Simulation summary

## NiAs-type MgTe
MACE-MPA-0 (machine-learned potential) results
energy difference ΔE with respect to the zincblende phase: 49.82 meV atom⁻¹

## FeCrO3 (R3c, No. 161)
vdW-DF-cx results
maximum atom-resolved spin moment: 3.587 Bohr magnetons

## HfO2 (P4_2/nmc, No. 137)
HSE06@PBE results
calculated lowest direct band-gap energy E_dir: 6.532 eV
experiment: HfO2 (monoclinic, P21/c): smallest direct gap = 5.61 eV (powder, 300 K, diffuse reflectance)

## AlMo3C2 MAX phase, biaxially strained by -2.4% in the (0001) plane
r²SCAN results
cell length a: 2.976 Å
unit cell dimension c: 18.92 Å
calculated density: 7.758 g/cc
mean nearest-neighbour distance: 2.219 Å
minimum first-shell distance around Mo: 2.083 Å
longest Mo bond length in the first coordination shell: 2.174 Å

## ordered Hf0.5Zr0.5SiO4 (C222, No. 21)
PBEsol results
volume: 11.3 Å3/atom

## Sn2AsF (Pmn21)
optB88-vdW results
remark: doubtful
lowest q = 0 optical phonon frequency ν_opt (minus sign if imaginary): -50.08 1/cm

## B4N3P (Amm2, No. 38)
r²SCAN results
lowest q = 0 optical phonon frequency ν_opt (minus sign if imaginary): 301.5 1/cm

## Hf3Pd2Si3 (Cmcm)
PBE results
ΔHf: -0.88 eV atom⁻¹

## HfZrGe2O8 (I-4)
r²SCAN results
volume: 10.4 Å3/atom

## GaCuRe2 (P4/mmm, No. 123), in the unit cell of Re2AgGa
r²SCAN results
electronic DOS in a window of about ±0.2 eV centered on the Fermi energy: 0.626 states/eV per atom
mean carrier speed at the Fermi energy: 4.085 10⁵ m/s

## Hf2ScKO6 (Amm2, No. 38)
PBE results
remark: doubtful
CBM effective mass: 2.11 mₑ

## glaserite-type K1.5Na0.5SeO4 (P-3m1, No. 164), uniaxial ε_[1-100] = +3%, ε⊥ = 0
PBEsol results
CBM effective mass: 0.55 mₑ